Calculated properties

1. hexagonal Ag3Pd2Mg3 (space group P-62m, No. 189), Cd-on-Mg substitution, site fraction 1/9: AM05 DOS within ~0.4 eV of E_F 0.327 states/eV per atom
2. cubic UMgBa2O6 (space group Fm-3m, No. 225), H-on-O substitution, site fraction 1/18: r2SCAN computed largest eigenvalue gap in the neighborhood of the Fermi level 2.070 eV, computed energy separation between the highest filled and lowest empty states 0.000 eV
3. cubic barium polonide (space group Fm-3m, No. 225), (110) surface plane, 10.0 Å thick layer: r2SCAN computed electronic band gap 1.8 eV
4. orthorhombic Zn2CuAu (space group Pmmn, No. 59), (100) surface plane, 4.4 Å thick layer: r2SCAN+D3(BJ)-ATM (remark: doubtful: it includes the strain energy of another functional's geometry) surface energy per unit area 1.1 J m-2
5. MgLa2GeO6 (space group R-3), In substituting for Mg, 1 in 4: PBEsol substitutional energy 5.6 eV
6. monoclinic In2Nb5 (space group C2/m, No. 12), (100) surface plane, 5.0 Å thick layer: r2SCAN+SOC (remark: doubtful) DOS within ~0.2 eV of E_F 1.137 states/eV per atom
7. 2H-tantalum disulfide, Bi-on-Ta substitution, dopant: Bi, 12.5%: mBEEF (remark: doubtful: the cells may differ in a second way, such as a distortion that only some of them made, so their differences needn't come from the stated change) DOS within ~0.4 eV of E_F 0.459 states/eV per atom
8. trigonal Mo2Ta2CN (space group P-3m1, No. 164), (10-10) surface plane, 13.4 Å thick layer: optB88-vdW DOS within ~0.2 eV of E_F 0.708 states/eV per atom
9. KIn5S8 (space group C2/m), neutral In vacancy (site 3 of 3), 28-atom cell: HSE06 (remark: doubtful: the cell, or its vacuum, may be too small for this result) computed largest eigenvalue gap in the neighborhood of the Fermi level 1.379 eV, computed energy separation between the highest filled and lowest empty states 0.780 eV, largest atomic spin magnetic moment 0.304 μ_B
10. B1 quicklime, Au-on-Ca substitution, site fraction 1/16: HSE06 computed largest eigenvalue gap in the neighborhood of the Fermi level 2.706 eV, computed energy separation between the highest filled and lowest empty states 0.000 eV, total spin magnetic moment of the cell 1 μ_B, largest atomic spin magnetic moment 0.384 μ_B [measured: undoped CaO (Fm-3m): band gap = 7.0 eV]
11. rhombohedral Al10NiMo (space group R-3, No. 148), Pd-on-Ni substitution, site fraction 1/4: LDA (remark: doubtful: it includes the strain energy of another functional's geometry) substitutional energy -0.7 eV
12. trigonal Ni4CoFe (space group P3m1, No. 156): r2SCAN+rVV10 (remark: doubtful: it includes the strain energy of another functional's geometry) E_f 0.0 eV per atom
13. tetragonal CoTi2 (space group I4/mmm, No. 139), (100) surface plane, 11.8 Å thick layer: HSE06 magnetic moment 0.3 μ_B/atom
14. orthorhombic Al3PtRu2 (space group Cmmm, No. 65), neutral Ru vacancy, 24 atoms per supercell, pure elements as reference: PET-OMat-S (machine-learned potential) ΔE_f 2.0 eV
15. orthorhombic Mo14NbTi (space group Cmmm, No. 65), neutral Nb antisite on the Mo site (site 3 of 6), 32 atoms/cell: PBEsol DOS within ~0.4 eV of E_F 0.561 states/eV per atom
16. rhombohedral NbTa2CrC4 (space group R3m, No. 160), Mn-on-Nb substitution, site fraction 1/4: PBEsol+DMFT maximum PM-phase persistent d-shell moment 2.540 μ_B, max. d-shell μ_inst 2.975 μ_B